Simulation summary

MnTe [P63/mmc], at 2 GPa | revPBE (remark: doubtful) | density of states N(E) averaged over approximately E_F ± 0.2 eV 0.394 states/eV per atom
alpha-germanium nitride, biaxially strained by -0.8% in the (0001) plane | PET-OMAD-S (machine-learned potential) | volume 12.3 Å^3/atom
Sc2InN3 [C2/m], +4.5% shear strain between [010] and [100] | DFT (PBEsol) | strain-induced change in total energy 10.53 meV per atom | shear component of the stress tensor 6.412 GPa
Mn2Fe5 [R-3m], +4.5% uniaxial strain along [0001], other dimensions held | MACE-MPA-0 (machine-learned potential) | strain-induced change in total energy 13.31 meV per atom | σ_uniaxial (tensile > 0) 8.405 GPa
lithium aluminum hydride [P-43m, no. 215], biaxially strained by -0.75% in the (110) plane | DFT (PBE) | volume 11.1 Å^3/atom [measured: unstrained LiAlH4 (P21/c): volume = 11.47 Å³/atom (diffraction)]
TaSiC2 [P3m1, no. 156] | PET-MAD-S 1.6 (machine-learned potential) | volume 12.2 Å^3/atom
germanium selenide, two-dimensional crystal | DFT (PBEsol) | calculated minimum direct band gap 1.109 eV
Si3CO8 [C2], -0.75% biaxial strain in the (001) plane | PBE0@PBE | calculated band-gap energy 8.70 eV
ordered Ga0.5Al0.5As [P3m1, no. 156], using the GaAlP2 cell parameters | DFT-LDA | calculated minimum direct band gap 1.274 eV
rutile germanium dioxide | HSE06@PBE | calculated band-gap energy 2.96 eV [measured: band gap = 4.68 eV (rutile, 10 K, optical absorption)]
ordered Ga0.5Al0.5Sb [Cm, no. 8], +2% biaxial strain in (001), no Poisson relaxation | r2SCAN+rVV10 | density of states N(E) averaged over approximately E_F ± 0.2 eV 0.388 states/eV per atom
MgSr3O4 [P4/mmm, no. 123] | DFT (PBE) (remark: doubtful: it includes the strain energy of another functional's geometry) | formation energy per atom -2.52 eV per atom
Hg6S5Te [P3m1, no. 156] | MACE-MPA-0 (machine-learned potential) (remark: without LO-TO splitting) | highest Γ-point phonon frequency 253 cm-1
3R-TaS2 [R3m], at 0.5 GPa | r2SCAN+rVV10 | density of states N(E) averaged over approximately E_F ± 0.2 eV 0.742 states/eV per atom | average band velocity magnitude at E_F 2.714 10⁵ m/s
ordered Ge0.5Si0.5O2 [Cmmm, no. 65], biaxially strained by +1.5% in the (001) plane | DFT (PBE) | calculated band-gap energy 2.44 eV
iron arsenide [P6_3/mmc, no. 194] | r2SCAN meta-GGA (remark: not the ground state) | total magnetic moment per atom 1.24 μ_B/atom
Mo2Ti [I4/mmm, no. 139] | EAM (force field) | volume 16.1 Å^3/atom
ordered HgS0.5Se0.5 [Amm2, no. 38], using the Pb2SSe cell parameters | rev-vdW-DF2 | average distance from each atom to its closest neighbor 2.631 Å | average distance from the Hg site to its 5 nearest neighbors 2.971 Å
FeOCl-type titanium nitride bromide, uniaxial [001] strain of -1.5% | vdW-DF-C09 | volume 17.4 Å^3/atom [measured: unstrained TiNBr (Pmmn): volume = 18.26 Å³/atom (diffraction)]
OsMg2H6 [Fm-3m, no. 225], biaxially strained by -1.5% in the (111) plane | DFT (PBEsol) | strain-induced change in total energy 2.326 meV per atom | mean in-plane normal stress in the tension-positive convention -2.929 GPa
ordered Cd0.5Hg0.5S [R3m, no. 160] | DFT (PBE) | formation energy per atom -0.40 eV per atom
WSSe [R3m, no. 160] | GFN1-xTB (tight binding) | volume 17.7 Å^3/atom
Ta2VTi2C5 [R-3m, no. 166] | DFT (PBE) | volume 10.4 Å^3/atom
MgGeNAs [P3m1] | DFT (PBE) | volume 18.6 Å^3/atom